Crystal & Space group & System & Functional & Volume [Å³ per atom] & measured \\
\hline
YCo2Ru2B4 & #59 & - & DFT-r2SCAN & 11 & - \\
K2HfF6 (potassium hexafluorohafnate) & #164 & - & DFT-r2SCAN & 16 & - \\
CsCu2Br3 & Cmcm & - & DFT-r2SCAN & 29 & volume 29.52 Å³/atom (diffraction) \\
LiLuF4 & I41/a & - & DFT-r2SCAN & 12 & - \\
Mg2Ta7H11 & Cm & - & DFT-r2SCAN & 9 & - \\
TaVMoOs & #129 & - & DFT-r2SCAN & 15 & - \\
Ruddlesden–Popper Cs2PbI2Cl2 & - & - & DFT-PBE & 46 & - \\
BaMg2Au2 & #139 & - & DFT-PBE & 26 & - \\
Hg2ZnSe2Cl2 & #24 & - & DFT-PBE & 29 & - \\
MnMoN2 & #57 & - & DFT-r2SCAN & 10 & - \\
Mn2SnO6 & #136 & - & DFT-r2SCAN & 10 & - \\
TiPt2Zn & I4/mmm & - & DFT-r2SCAN & 15 & - \\
LuCuSn & #216 & - & DFT-r2SCAN & 21 & - \\
Li4Ti3O8 & C2 & - & DFT-r2SCAN & 9 & - \\
VWPt2 & #123 & - & DFT-r2SCAN & 15 & - \\
CeOF2 & P21/c & no spin & DFT-r2SCAN & 13 & - \\
Ta3N2S2 & P63/mmc & - & r2SCAN+rVV10 & 14 & - \\
FeNbF6 & #2 & - & r2SCAN+U & 14 & volume 14.52 Å³/atom (diffraction) \\
YPt2Al & #62 & - & DFT-r2SCAN & 18 & - \\
BaAl2 & #74 & - & DFT-PBE & 27 & - \\
LaAcNiO4 & #36 & - & DFT-r2SCAN & 14 & - \\
NdSn4As5 & #166 & - & DFT-r2SCAN & 25 & - \\
Cs3BiCl6 (cesium hexachlorobismuthate(III)) & #167 & - & r2SCAN+rVV10 & 39 & Cs3BiCl6 (C2/c): volume 36.04 Å³/atom (diffraction) \\
CaCu2F8 & #97 & - & DFT-r2SCAN & 13 & - \\
SrPbF4 & #123 & - & r2SCAN+rVV10 & 16 & - \\
LiMnAsO4 (lithium manganese arsenate) & #7 & - & r2SCAN+U & 13 & - \\
BaB2S4 & #9 & - & DFT-r2SCAN & 23 & volume 20.99 Å³/atom (diffraction) \\
RbSnI3 (rubidium tin iodide) & #221 & - & DFT-r2SCAN & 48 & RbSnI3 (Pnma): volume 41.84 Å³/atom (diffraction) \\
Mg2RuPt & Fm-3m & - & DFT-r2SCAN & 15 & - \\
CsLiLu2Se4 & #166 & - & r2SCAN+rVV10 & 26 & - \\
ScVCo2Sb2 & I-42d & - & DFT-PBE & 17 & - \\
CaWO4 (calcium tungstate) & #121 & - & DFT-HSE06 & 15 & CaWO4 (I41/a): volume 13.03 Å³/atom (diffraction) \\